Simulation summary

1. VPb2Cl6 (space group C2/m): rMS-RPBEl electron band mass 1.06 m_0
2. zinc-blende copper monoxide: MACE-MPA-0 (machine-learned potential) mean atomic volume 11.6 Å3/atom; vs observed: CuO (C2/c): volume = 10.11 Å³/atom (diffraction)